Computed values

Al2SiTe (space group I-42d), interstitial Br
functional: r2SCAN, against HSE06's band edges
EC − ED: 0.33 eV
acceptor level above the VBM: 1.27 eV
ionization energy of the deepest defect level, measured from the nearer band edge: 0.33 eV

Cu2LaGe2 (space group No. 139), (102) facet
functional: DFT (r2SCAN)
surface energy: 1.18 J/m^2

GaPd2 (space group No. 62)
functional: DFT (r2SCAN)
formation energy of the most stable exchange antisite pair: 1.88 eV

BaGd2Si3O10 (space group P21/m)
functional: DFT (r2SCAN)
magnetic moment: 0.00 μ_B/atom

Na5P3O10·6H2O (space group No. 2)
functional: DFT (r2SCAN)
magnetic moment: 0.00 μ_B/atom

Hf3Si (space group No. 86), (110) facet
functional: DFT (r2SCAN)
vacuum work function: 3.48 eV

Hf2Ni2Si3 (space group Cmcm), (010) surface, no spin
functional: DFT (r2SCAN)
vacuum work function: 4.37 eV

Ta2MgO6 (space group No. 150)
functional: DFT (r2SCAN)
bulk modulus: 208 GPa
measured: Ta2MgO6 (P42/mnm): bulk modulus = 205.8 GPa (powder, high-pressure synchrotron X-ray diffraction)

Ca3Au3In (space group Pnma)
functional: DFT (PBEsol)
volume per atom: 23.7 Å^3/atom

Mo2Zn3O9 (space group No. 11), (001) facet
functional: DFT (r2SCAN)
surface energy: 0.50 J/m^2

FeO (space group C2/c)
functional: r2SCANh
volume per atom: 10.0 Å^3/atom
measured: FeO (R-3m): volume = 10.07 Å³/atom (8 K, diffraction)

SrPt3Cu2 (space group P6/mmm)
functional: DFT (PBEsol)
density: 12.97 g/cm3
decomposition energy (negative if stable): -3 meV/atom
DOS at the Fermi level: 0.55 per eV per atom

Hg3AgCl8 (space group No. 2)
functional: r2SCAN+rVV10
magnetic moment: 0.00 μ_B/atom

Cu3SbTe4 (space group I-42m)
functional: r2SCAN+rVV10
bulk modulus: 57 GPa

CrSeCl (space group No. 59)
functional: r2SCAN+rVV10
interlayer sliding barrier: 6.32 meV Å⁻²

TcAl6 (space group Cmcm)
functional: DFT (r2SCAN)
formation energy from the elements: -0.28 eV atom⁻¹

Nb4SrO6 (space group No. 123), (001) facet
functional: DFT (r2SCAN)
remark: on the NbO2 side of (001), C next to Nb, H to O
dissociation barrier of adsorbed CH4 (r2SCAN): 1.77 eV
r2SCAN E_act for surface dissociation of CH4 (gas-phase initial state): 1.58 eV
E_ads(dissociated CH4, adjacent fragments, r2SCAN): 1.47 eV
energy of the CH4 dissociation transition state with the r2SCAN functional: 1.58 eV

PtIr2Ru2B5 (space group No. 44), (101) facet
functional: RPBE
remark: on the Pt side of (101), next to B and Ru, at a higher saddle than the lowest, with the bond at 1.98 Å
ETS for N2 dissociation in RPBE: 2.434 eV

Sn3Zr5Se (space group No. 193)
functional: DFT (r2SCAN)
volume per atom: 21.6 Å^3/atom

Hf3Zn11 (space group Immm)
functional: DFT (r2SCAN)
magnetic moment: 0.00 μ_B/atom

Zn4Hg3Mg8SrS16 (space group No. 119), (100) facet
functional: DFT (r2SCAN)
surface energy: 0.51 J/m^2

Ru3CeB2 (space group No. 191), (10-11) facet
functional: DFT (r2SCAN)
surface energy: 2.29 J/m^2

Al2Mn (space group No. 71), no spin
functional: DFT (r2SCAN)
density: 4.67 g/cm3
cohesive energy of the solid: 3.55 eV atom⁻¹
DOS at the Fermi level: 1.068 per eV per atom

PtYSi (space group No. 62), (101) facet
functional: DFT (r2SCAN)
vacuum work function: 2.97 eV